At the PET-OMat-S+D3(BJ) (machine-learned potential) level, ordered Zr0.25Ti0.75O2 (Pmmm) shows a cell volume per atom of 11.1 Å³/atom.
According to MACE-MPA-0 (machine-learned potential), LuAlO3 (C2/m) has a cell volume per atom of 11.4 Å³/atom.
At the DFT-r2SCAN level, Ti2CN (Pmmn) (-0.8% strain applied along the [010] axis) shows a cell volume per atom of 9.8 Å³/atom.
At the MACE-MPA-0 (machine-learned potential) level, Pb2HfGeN4 (Cm) shows a cell volume per atom of 16.9 Å³/atom.
At the PET-OMAD-S (machine-learned potential) level, Ag3As (P63/mmc) shows a cell volume per atom of 18.2 Å³/atom.
According to DFT-PBE, Ba2TiNbO6 (P4/mmm) has a cell volume per atom of 13.6 Å³/atom.
At the PET-OMat-S (machine-learned potential) level, clinoenstatite (MgSiO3) (P21/c) shows a cell volume per atom of 10.8 Å³/atom. In experiments on it, the volume is 10.39 Å³/atom (diffraction).
According to DFT-PBE, Ba2TiPbO6 (P4/mmm) (at p = 2.5 GPa) has a cell volume per atom of 14.4 Å³/atom.
At the WC level, TiGe2O6 (C2) (+2.25% biaxial strain parallel to (001)) shows a cell volume per atom of 15.0 Å³/atom.
According to DFT-PBEsol, NaCsGeF6 (F-43m) has a cell volume per atom of 17.0 Å³/atom.
At the PET-OMat-S+D3(BJ) (machine-learned potential) level, YLiS2O8 (Amm2) (at p = 10 GPa) shows a cell volume per atom of 10.6 Å³/atom.
At the PET-OMat-S+D3(BJ) (machine-learned potential) level, ordered Zn0.25Cd0.75O (P-43m) shows a cell volume per atom of 15.4 Å³/atom.
At the PET-MAD-S 1.6 (machine-learned potential) level, rutile TiO2 (P42/mnm) (-1.5% biaxial strain in the (100) plane) shows a cell volume per atom of 10.3 Å³/atom. In the lab, unstrained TiO2 (P42/mnm) shows a volume of 10.41 Å³/atom (diffraction).
According to PET-OMat-S (machine-learned potential), ordered Ta0.75Nb0.25N (Pmm2) has a cell volume per atom of 11.0 Å³/atom.
According to MACE-MPA-0+D3(BJ) (machine-learned potential), SnTeO4 (Cmmm) has a cell volume per atom of 13.6 Å³/atom.
At the MACE-MPA-0 (machine-learned potential) level, MgCuO2 (P3m1) shows a cell volume per atom of 12.0 Å³/atom.